Simulation summary

## orthorhombic Cu₂Ta in Cmcm, no. 63
DFT-r2SCAN results
mean atomic volume: 13.8 A^3/atom

## monoclinic OsS₂Br₁₂ in C2/m, no. 12
DFT-r2SCAN results
hole conductivity effective mass (directional harmonic mean): 2.545 m0
largest atomic spin magnetic moment: 1.302 Bohr magnetons

## orthorhombic AlZr₃N in Cmcm, no. 63, -1.5% uniaxial deformation along [001]
DFT-HSE06 results
DOS within ~0.2 eV of EF: 0.397 states/eV per atom
strain energy per atom: 2.777 meV per atom
uniaxial normal stress (compression negative): -3.510 GPa

## NbPt3S3Se5 in P3m1, +0.75% uniaxial strain along [0001]
r2SCAN+D3(BJ) results
cell length a: 3.595 Å
c lattice constant: 22.34 Å
density ρ: 7.762 g/cm3
mean nearest-neighbour distance: 2.479 Å
shortest center-to-vertex distance in the S coordination polyhedron: 2.409 Å
longest S bond length in the first coordination shell: 2.410 Å

## orthorhombic Au₃Mo in Pmmn, no. 59
DFT-r2SCAN results
magnetic moment: 0.42 Bohr magnetons per atom

## Al4Se3S in P3m1
rev-vdW-DF2 results
E_form: -0.80 eV atom⁻¹

## beta-GaS, -0.75% uniaxial deformation along [11-20]
r2SCAN+D3(BJ) results
CBM effective mass: 0.45 m0

## In5Te6 in C2/m
HSE12s results
calculated band gap Eg: 0.00 eV

## LiNbO3-type SnZnO₃ in R3c, no. 161, +2.4% uniaxial deformation along [1-100]
DFT-HSE06 results
calculated minimum direct energy gap: 3.039 eV
hole conductivity effective mass (directional harmonic mean): 2.724 m0
strain energy per atom: 4.667 meV per atom
uniaxial normal stress (compression negative): 5.656 GPa
lab value: unstrained SnZnO3 (R3c): band gap 3.4 eV

## rhombohedral MoInN₂ in R-3m, no. 166
WC results
DOS within ~0.2 eV of EF: 0.617 states/eV per atom
average band velocity magnitude at EF: 3.748 10⁵ m/s

## tetragonal Sn₄GaMg₃Sr₂ in P-4m2, no. 115
DFT-PBEsol results
E_form: -0.40 eV atom⁻¹

## hexagonal PbMgSSe in P-6m2, no. 187
DFT-PBEsol results
mean atomic volume: 23.0 A^3/atom

## hexagonal LiNa₃B₄C₄ in P-6m2, no. 187
DFT-PBEsol results
stiffness matrix element C44: 43.07 GPa
polycrystalline Poisson's ratio ν (Hill average): 0.194

## CaSnTeO6 in P312
DFT-r2SCAN results
E_form: -2.00 eV atom⁻¹

## RuCo6Ag3 in P3m1
DFT (LDA) results
remark: doubtful: it includes the strain energy of another functional's geometry
E_form: 0.26 eV atom⁻¹

## triclinic C₁₈H₁₀S₄ in P-1, no. 2, at p = 6 GPa
SCC-DFTB+LJ (tight binding) results
calculated band gap Eg: 0.74 eV

## triclinic C₁₂H₁₆Cl₄N₂O₆Pt in P-1, no. 2
r2SCAN+D3(BJ) results
mean atomic volume: 10.9 A^3/atom
lab value: volume 11.36 Å³/atom (173 K, diffraction)

## Ge2STe in R3m, +0.75% biaxial strain in the (0001) plane
MACE-MPA-0 (machine-learned potential) results
mean atomic volume: 24.7 A^3/atom

## orthorhombic Ce₂O₂Cl₅ in Cmmm, no. 65
DFT-PBEsol results
density ρ: 3.459 g/cm3
mean nearest-neighbour distance: 2.449 Å
cell length a: 8.335 Å
b-axis length: 13.70 Å
c lattice constant: 4.115 Å
average nearest-neighbor distance at the 2-coordinate Ce site: 2.058 Å

## Cu5InF8 in R-3m
SCAN results
DOS within ~0.4 eV of EF: 0.935 states/eV per atom

## W3S2Se2Te2 in P3m1, P3m1 order with 8% unlike pairs
GW (G0W0 from r2SCAN) results
calculated band gap Eg: 0.98 eV

## 4H-Si
DFT-r2SCAN results
density ρ: 2.320 g/cm3
mean nearest-neighbour distance: 2.352 Å
cell length a: 3.838 Å
c lattice constant: 12.61 Å
average nearest-neighbor distance at the 4-coordinate Si site: 2.355 Å
lab value: a = 3.84, c = 12.59 Å (4H, single crystal, X-ray diffraction); Si (diamond type, Fd-3m): density 2.33 g/cm³

## monoclinic Fe₂S₃N in C2/m, no. 12, ordered, space group C2/m, 50% unlike pairs
r2SCAN+rVV10 results
mean atomic volume: 11.8 A^3/atom

## trigonal La₂BaSe₃ in P-3m1, no. 164
DFT-r2SCAN results
stiffness matrix element C33: 89.40 GPa
stiffness matrix element C44: 47.51 GPa
polycrystalline Poisson's ratio ν (Hill average): 0.274
polycrystalline longitudinal elastic wave velocity vl: 4.148 km/s
polycrystalline transverse sound velocity: 2.314 km/s
elastic Debye temperature θD: 244.8 K

## trigonal Bi₂Ag in P-3m1, no. 164
DFT-PBEsol results
wavenumber of the lowest-lying optical phonon at the Brillouin zone centre (negative if imaginary): 58.80 cm^-1

## tetragonal GaIn₃As₃P in P4/mmm, no. 123, +1.2% (001) biaxial strain
DFT-r2SCAN results
cell length a: 3.984 Å
c lattice constant: 11.03 Å
density ρ: 6.355 g/cm3
mean nearest-neighbour distance: 2.708 Å
shortest center-to-vertex distance in the As coordination polyhedron: 2.631 Å
longest As bond length in the first coordination shell: 2.884 Å

## orthorhombic PdBaS₂ in Cmcm, no. 63, -1% (001) biaxial strain
DFT-HSE06 results
remark: doubtful
hole conductivity effective mass (directional harmonic mean): 1.563 m0

## trigonal PdFe₂ in P-3m1, no. 164, cell parameters taken from Fe₂Ni
HSE12 results
magnetic moment: 2.26 Bohr magnetons per atom

## AgSbS in Pnma
DFT-PBEsol results
wavenumber of the lowest-lying optical phonon at the Brillouin zone centre (negative if imaginary): 17.35 cm^-1

## orthorhombic PtFeMnTi in Pmmm, no. 47
MACE-MPA-0 (machine-learned potential) results
remark: doubtful: it relaxed to a cell whose proportions differ from the given one's by over 8%; without LO-TO splitting
highest-frequency Γ mode without LO–TO splitting: 263 cm^-1

## trigonal TiTa₂Si₂C₅ in P3m1, no. 156, at p = 15 GPa
DFT-HSE06 results
DOS within ~0.2 eV of EF: 0.218 states/eV per atom

## monoclinic C₁₈H₈Se₄ in P2₁/c, no. 14, cell parameters taken from C₁₈H₈S₄
r2SCAN+D3(BJ) results
CBM effective mass: 2.50 m0